## Li2MgSnS4 [Pmn21]
DFT-r2SCAN results
depth of the hole polaron level: 1.09 eV
E_ST(h⁺): 0.279 eV

## Hf2TiN [Immm]
DFT-r2SCAN results
elongation of the equilibrium morphology: 1.03
flatness of the equilibrium crystal shape: 1.06
largest {hkl} Wulff area fraction: 48 %
weighted surface energy γ̄ (Wulff shape): 2.088 J m⁻²
formation energy E_f of 5 nm NPs: -0.742 eV atom⁻¹
equilibrium crystal shape (ECS) sphericity Ψ: 0.90

## SrZn(CO3)2 [R-3]
DFT-r2SCAN results
bulk modulus B_0: 96 GPa

## UNi8 [I4/mmm], (101) surface, no spin
DFT-r2SCAN results
E_surf: 2.0 J m⁻²

## Ba4PtO6 [R-3c]
DFT-HSE06 results
theoretical minimum direct energy gap: 3.54 eV
theoretical band gap including spin-orbit coupling: 3.41 eV

## NdPt3Cu2 [P6/mmm]
DFT-r2SCAN results
mean energy for a set of vacant lattice sites: 1.45 eV

## ordered Cd0.5Zn0.5Se [P-4m2]
G0W0 from r²SCAN results
quasi-particle gap from single-shot GW: 2.12 eV
measured: Cd0.5Zn0.5Se (alloy, F-43m): band gap 2.1 eV (experimental value quoted from Adachi's 2009 compilation)

## Y5Sn4 [Cmce]
DFT-r2SCAN results
shear modulus: 29 GPa
elastic modulus (E): 75 GPa

## CuAlOSe [P4/nmm]
DFT-r2SCAN results
volume: 15 A^3/atom

## LuCuIn [P-62m]
DFT-r2SCAN results
E_form: -0.5 eV atom⁻¹

## Li4Zr3S8 [R-3m]
DFT-r2SCAN results
net spin moment: 0.0 μ_B/atom

## Sm3SbO3 [C2/m]
DFT-HSE06 results
remark: 4f levels left out
theoretical minimum direct energy gap: 1.46 eV

## Pd3Au2Bi [P-3m1]
DFT-r2SCAN results
E_form: -0.2 eV atom⁻¹

## ilmenite-type AgSbO3
optB86b-vdW results
density: 6.60 g/cm3
energy relative to competing phases: 10 meV/atom
DOS at the Fermi level: 0.02 per eV per atom

## (001) spinel CoMn2O4 surface
r²SCAN+U+rVV10 results
valence band maximum below the vacuum level: 5.2 eV

## IrZn15 [P-6m2]
DFT-r2SCAN results
E_form: -0.1 eV atom⁻¹

## BaMg2O3 [Cmc21]
DFT-r2SCAN results
E_ST(h⁺): 0.549 eV
depth of the hole polaron level: 1.49 eV

## (110) InGa2N3 surface [Cmc21], slab: large
the study of adsorption in HSE06+D4 (starting from r²SCAN's structures) results
ΔE_ads(CO) at the HSE06-D4 level: -1.09 eV

## Sr2CaP4 [Fdd2]
DFT-r2SCAN results
volume: 25 A^3/atom

## MnP-type RhGe
DFT-r2SCAN results
bulk modulus B_0: 170 GPa

## (15-2) Sn3WO6 surface [C2/c]
DFT-r2SCAN results
E_surf: 0.1 J m⁻²

## (01-15) MnCo2Ga4 surface [R-3m]
DFT-r2SCAN results
E_surf: 1.4 J m⁻²

## Zr2AlN [P63/mmc]
DFT-r2SCAN results
theoretical band gap E_g: 0.0 eV

## BiScO4 [P2/c]
DFT-PBEsol results
volume: 13 A^3/atom